DFT results

[HSE06@PBE] 1T-SnSe2 in P-3m1, sheet, 1 layer: computed energy band gap = 1.39 eV; vs experiment: bulk SnSe2 (P-3m1): optical gap = 1.21 eV (300 K, piezoreflectance)
[DFT (PBEsol)] AlBeB, slab cut parallel to the (110) plane, ~9 Å thick, outermost Al replaced by Tl: computed energy band gap = 0.00 eV
[DFT (PBEsol)] cubic GaPdLi2 (110) in F-43m, 10.6 Å thick: computed energy band gap = 0.00 eV
[GLLB-SC] GaSb, (11-20) film, about 8 Å thick: computed energy band gap = 1.59 eV
[DFT (PBE)] tetragonal Ta2ScLaO8 in I-4: computed energy band gap = 3.83 eV
[GLLB-SC] cubic gallium(III) nitride (110), 8.0 Å thick: computed energy band gap = 3.25 eV; vs experiment: bulk GaN (cubic, F-43m): band gap = 3.23 eV (300 K)
[PW91] tantalum monocarbide (TaC), slab cut parallel to the (110) plane, ~10 Å thick, outermost Ta replaced by Nb: computed energy band gap = 0.00 eV
[HSE06@PBE] SiO2, (001) film, about 9 Å thick: computed energy band gap = 5.64 eV
[DFT (PBEsol)] monoclinic CSi4 (010) in C2/m, 5.2 Å thick: computed energy band gap = 0.00 eV; vs experiment: Si0.8C0.2 (alloy, amorphous): band gap = 2.0 eV (film, plasma-deposited from SiH4 and C2H4)
[r²SCAN+SOC] tetragonal RuWTa2 (110) in P4/mmm, 9.0 Å thick: computed energy band gap = 0.00 eV
[HSE03] monoclinic Sn2Ge6TeSSe6 in Cm: computed energy band gap = 1.10 eV
[DFT (PBE)] monoclinic Hg5CdSe3S3 in Pm: computed energy band gap = 0.00 eV
[PBEsol0] Sc3BiSe2Te3S, 2D sheet: computed energy band gap = 2.19 eV
[DFT (PBE)] tetragonal LaB5P (110) in P4mm, 11.9 Å thick: computed energy band gap = 0.00 eV
[DFT (PBEsol)] In2AlPAs2 in Cm: computed energy band gap = 0.53 eV
[HSE06@PBE] SnGeBi4Te8 in P-1, sheet, 1 layer: computed energy band gap = 1.06 eV